DFT results

[r2SCAN] hexagonal OsMn (P6_3/mmc, hexagonal): formation energy = 0.0 eV/atom
[r2SCAN] tetragonal PtLiRb (P4/nmm, tetragonal): formation energy = -0.2 eV/atom
[rev-vdW-DF2] orthorhombic IrHfSb (Pnma, orthorhombic): formation energy = -0.6 eV/atom
[HSE06] KCoF4 (Cmcm): formation energy = -2.6 eV/atom
[r2SCAN] zuktamrurite (FeP2): formation energy = -0.4 eV/atom [experimental value: formation enthalpy = -46 kcal/mol (298 K)]
[r2SCAN] rhombohedral CrCa3N3 (R-3, rhombohedral): formation energy = -1.1 eV/atom
[r2SCAN+U] orthorhombic Al2VO8P (Amm2, orthorhombic): formation energy = -2.8 eV/atom
[r2SCAN+U+rVV10] Cr2O3 (R-3c): formation energy = -2.4 eV/atom [experimental value: formation enthalpy = -1135 kJ/mol (298.15 K)]
[PBE] anti-Th3P4-type La4Sb3: formation energy = -1.1 eV/atom [experimental value: formation enthalpy = -832.1 kJ/mol (300 K, direct-reaction isoperibol calorimetry)]
[r2SCAN+U] Fr4InCrCl8 (Cmmm): formation energy = -1.8 eV/atom
[r2SCAN+U] rhombohedral AlScCoO4 (R3m, rhombohedral): formation energy = -3.0 eV/atom
[PBE] cubic GaCs3F6 (Fm-3m, cubic): formation energy = -2.8 eV/atom
[PBE] tetragonal CrVP (P4/nmm, tetragonal), NSP calculation: formation energy = -0.5 eV/atom
[r2SCAN+rVV10] BaBeI4 (P4/nbm): formation energy = -1.3 eV/atom
[r2SCAN] GdHTe (P-6m2): formation energy = -1.3 eV/atom
[r2SCAN] orthorhombic UCsF4 (Pnma, orthorhombic): formation energy = -3.7 eV/atom